First-principles data

r2SCAN+rVV10 run on intermetallic FeRh2In [P4/mmm] finished: mean atomic volume = 15 Å^3/atom
GGA-PBEsol run on intermetallic VAu6Ni [P4/mmm] finished: mean atomic volume = 16 Å^3/atom
SevenNet-l3i5 (machine-learned potential) run on Cu2O5Se2Sr3Y2 [I4/mmm] finished: mean atomic volume = 18 Å^3/atom
rVV10 run on Pu4BiSb3 (plutonium bismuth antimonide) [Pm-3m] finished: mean atomic volume = 32 Å^3/atom
GGA-PBEsol run on intermetallic TaTi5Pt2 [P-4m2] finished: lowest optical-branch frequency at the BZ center (negative for an imaginary mode) = 113.4 cm^-1
rSCAN run on W3VS8 (tungsten vanadium sulfide) [P-6m2] finished: computed energy gap = 0.0 eV
r²SCAN run on Ba2PtNiSb2 [P-6m2] finished: elastic constant C13 = 31.03 GPa, elastic constant C33 = 79.11 GPa, elastic constant C44 = 25.41 GPa, largest local spin magnetic moment μ_spin = 0.412 Bohr magnetons, Voigt-Reuss-Hill Poisson ratio ν_VRH = 0.310, polycrystalline P-wave velocity = 3.567 km s⁻¹
GGA-PBEsol run on Tl4MnSnF12 [R-3m] finished: mean atomic volume = 17 Å^3/atom
HISS run on Y2FeCoGe4 (yttrium iron cobalt germanide) [C2] finished: electronic DOS in a window of about ±0.4 eV centered on the Fermi energy = 0.383 states/eV per atom
SevenNet-0 (machine-learned potential) run on intermetallic ZrRh6Al [P4/mmm], -2% isotropic strain within the (001) plane finished: strain-induced change in total energy = 4.905 meV atom⁻¹, mean in-plane stress (negative in compression) = -2.799 GPa
r²SCAN run on intermetallic Pt2NiAl3 [R3m] finished: cell length a = 4.048 Å, lattice parameter c = 20.86 Å, theoretical density = 8.915 g/cm3, mean NN distance = 2.500 Å
PET-MAD-S 1.6 (machine-learned potential) run on As3BIn3N [Cm] finished: formation energy per atom = 0.0 eV/atom
MS1 run on Ba2CaTaO6 (barium calcium tantalum oxide) [C2/m], +0.5% isotropic strain within the (001) plane finished: mean atomic volume = 16 Å^3/atom
HSE06 run on LiBa4Bi3O12 (lithium barium bismuth oxide) [Im-3m], uniaxial [111] strain of +2% (remark: doubtful: two programs disagree under PBEsol) finished: computed energy gap = 2.0 eV
rSCAN run on TaWCo4 [P-3m1] (remark: doubtful: it includes the strain energy of another functional's geometry) finished: formation energy per atom = 0.1 eV/atom
GGA-PBEsol run on BaCoO2H [P4/mmm] finished: v_t (polycrystal) = 3.379 km s⁻¹, Debye temperature from elastic constants = 498.4 K
r²SCAN run on Cd4STe4Zn [R3m] finished: electron effective mass m* = 0.11 mₑ
PET-OMat-S (machine-learned potential) run on hexagonal FeGe finished: mean atomic volume = 14 Å^3/atom [experiment: FeGe (P213): volume = 12.89 Å³/atom (diffraction)]
PET-OMat-S (machine-learned potential) run on Lu2S2Te [P-3m1] finished: mean atomic volume = 25 Å^3/atom
optPBE-vdW run on Pb3Ge12Si [R3m] (remark: doubtful: it includes the strain energy of another functional's geometry) finished: formation energy per atom = 0.2 eV/atom
PET-OMat-S (machine-learned potential) run on intermetallic Ru5CoNi2 [I4/mmm] finished: lowest optical-branch frequency at the BZ center (negative for an imaginary mode) = 72.88 cm^-1
optB88-vdW run on PdTe [Fm-3m], +1.5% biaxial strain in the (001) plane finished: mean atomic volume = 23 Å^3/atom [experiment: unstrained PdTe (P63/mmc): volume = 21.17 Å³/atom (diffraction)]
MACE-MPA-0 (machine-learned potential) run on LiInPb2O6 (lithium indium lead oxide) [P-31m] finished: mean atomic volume = 14 Å^3/atom
PET-OMAD-S (machine-learned potential) run on Cu2Al3 [P-3m1], +2.4% uniaxial strain along [1-100] finished: strain-induced change in total energy = 2.190 meV atom⁻¹, uniaxial stress (+ tensile, − compressive) = 1.801 GPa
SevenNet-l3i5 (machine-learned potential) run on Co5Ni3Cu2 [Amm2] (remark: without LO-TO splitting) finished: highest phonon wavenumber at q = 0 (without LO–TO splitting) = 303 cm^-1
r2SCAN+SOC run on intermetallic Sc4PdPt2Ga [R-3m], uniaxial [0001] strain of +1.5% finished: mean atomic volume = 18 Å^3/atom
r²SCAN run on In2ZnN [Cmcm], +3% uniaxial strain along [100] finished: cell length a = 3.453 Å, lattice parameter b = 16.64 Å, lattice parameter c = 4.791 Å, theoretical density = 7.458 g/cm3, mean NN distance = 2.449 Å, shortest In nearest-neighbour distance = 2.309 Å
GGA-PBEsol run on Nb4CoPtAl6 [P-3m1], -2.4% biaxial strain in the (0001) plane, other dimensions held finished: electronic DOS in a window of about ±0.4 eV centered on the Fermi energy = 0.550 states/eV per atom, strain-induced change in total energy = 23.73 meV atom⁻¹, mean in-plane stress (negative in compression) = -10.88 GPa
r²SCAN run on ZnS (zinc sulfide) [P3m1] finished: formation energy per atom = -1.0 eV/atom [experiment: ZnS (zinc blende, F-43m): formation enthalpy = -203 kJ/mol (298 K)]
HSE06 run on intermetallic Sc2ZnAl [P4/mmm] finished: v_t (polycrystal) = 3.655 km s⁻¹, Debye temperature from elastic constants = 451.5 K
optB88-vdW run on Si [Pm-3m], +2.25% biaxial strain in the (001) plane finished: computed energy gap = 0.0 eV [experiment: unstrained Si (diamond cubic, Fd-3m): band gap = 1.12 eV (300 K, absorptance spectroscopy with Tauc analysis)]
MACE-MPA-0 (machine-learned potential) run on Co2Cu4AgNi [Pmm2] finished: G_H = 52.87 GPa, Hill Young's modulus E_H = 140.6 GPa, Voigt-Reuss-Hill Poisson ratio ν_VRH = 0.330, polycrystalline P-wave velocity = 4.802 km s⁻¹, v_t (polycrystal) = 2.421 km s⁻¹, Debye temperature from elastic constants = 349.2 K